Computed values

compound	space group	system	method	result	observed
ZnLaMg	#189	-	PET-OMat-S (machine-learned potential)	volume 25.6 Å³/atom	-
TiIrBi	F-43m	at 2 GPa	PBEsol	lowest optical phonon at the zone centre (negative if imaginary) 168.6 cm⁻¹	-
B3N2As	#119	-	PBEsol+D3(BJ)	calculated smallest direct gap 0.967 eV	-
Al3Ga2N5	#139	at p = 8 GPa	HSE06	calculated smallest direct gap 4.569 eV	Al3Ga2N5 (alloy, P63mc): band gap 5.0 eV (film, 10 K, band-edge photoluminescence peak)